{"formula": "Cu3AuMg6", "sg": "No. 38", "xc": "SevenNet-l3i5 (machine-learned potential)", "min. optical phonon freq. at Γ (imag. as negative) [1/cm]": 50.60}
{"formula": "Ba2AsH", "sg": "No. 129", "xc": "vdW-DF3-opt2", "min. optical phonon freq. at Γ (imag. as negative) [1/cm]": 38.21}
{"formula": "Rb3K2AuSb2", "sg": "R-3m", "xc": "PET-OMAD-S (machine-learned potential)", "min. optical phonon freq. at Γ (imag. as negative) [1/cm]": 36.01}
{"formula": "Mn2GeBr6", "sg": "No. 12", "xc": "rVV10", "min. optical phonon freq. at Γ (imag. as negative) [1/cm]": 40.26}
{"formula": "rocksalt RbF", "case": "uniaxially strained by +2% along [001], zero transverse strain", "experiment": "unstrained RbF (Fm-3m): electronic permittivity 1.96, refractive index 1.389 (long-wavelength limit, n infinity)", "xc": "PBEsol", "min. optical phonon freq. at Γ (imag. as negative) [1/cm]": 122.8, "direction-averaged optical dielectric constant": 2.125, "direction-averaged n(0)": 1.458, "refractive index difference ne − no": -0.004}
{"formula": "NaNbTe2", "sg": "P-6m2", "xc": "PBEsol", "min. optical phonon freq. at Γ (imag. as negative) [1/cm]": 107.5}
{"formula": "InAlPAs", "sg": "No. 25", "case": "pressure: 1.5 GPa", "xc": "PBEsol", "min. optical phonon freq. at Γ (imag. as negative) [1/cm]": 72.70}
{"formula": "MgTaPt6", "sg": "No. 123", "xc": "r2SCAN", "min. optical phonon freq. at Γ (imag. as negative) [1/cm]": 91.88}